PW91 run on hcp cobalt metal finished: V/N = 10.8 Å³/atom; vs experiment: volume = 11.08 Å³/atom (diffraction)
PET-MAD-S 1.6 (machine-learned potential) run on HfTi3O8 (P2/m), -1.2% biaxial strain in the (001) plane finished: V/N = 10.8 Å³/atom
r2SCAN+rVV10 run on Sc2TaVO8 (I-4) finished: V/N = 10.6 Å³/atom
GFN1-xTB (tight binding) run on WMo3S7Se (P3m1), +2% biaxial strain in the (0001) plane (remark: doubtful: it relaxed to a cell whose proportions differ from the given one's by over 8%) finished: V/N = 18.4 Å³/atom
PET-OMat-S (machine-learned potential) run on rutile tin(IV) oxide finished: V/N = 12.6 Å³/atom; vs experiment: volume = 11.97 Å³/atom (diffraction)
r²SCAN run on Zn2PI (P-6m2), at 0.5 GPa finished: V/N = 21.1 Å³/atom
PET-MAD-S 1.6+D3(BJ) (machine-learned potential) run on BaAuTeF (P4/nmm) finished: V/N = 23.8 Å³/atom
PBEsol run on ScGaO3 (Cm) finished: V/N = 11.2 Å³/atom
PW91 run on Sr2SnTiO6 (Pmm2) finished: V/N = 13.3 Å³/atom
PET-MAD-S 1.6 (machine-learned potential) run on Ba3Zr2S7 (I4/mmm) finished: V/N = 26.9 Å³/atom; vs experiment: volume = 26.55 Å³/atom (295 K, diffraction)
PET-MAD-S 1.6 (machine-learned potential) run on cubic zinc monosulfide finished: V/N = 19.6 Å³/atom; vs experiment: volume = 19.84 Å³/atom (diffraction)
PET-OMAD-S (machine-learned potential) run on KGeI3 (Pm-3m) finished: V/N = 38.9 Å³/atom
SevenNet-0 (machine-learned potential) run on orthorhombic nickel monosilicide (Pnma), +1% uniaxial strain along [010] finished: V/N = 12.2 Å³/atom; vs experiment: unstrained NiSi (Pnma): volume = 12.10 Å³/atom (diffraction)
PBEsol run on Ge2Sb2Se5 (Cm) finished: V/N = 25.2 Å³/atom
LDA run on Pb5Ge2Si5 (P3m1), at 6 GPa finished: V/N = 23.7 Å³/atom
PBE+D3(BJ) run on NaScTe2 (I4/mcm), at 1 GPa finished: V/N = 27.9 Å³/atom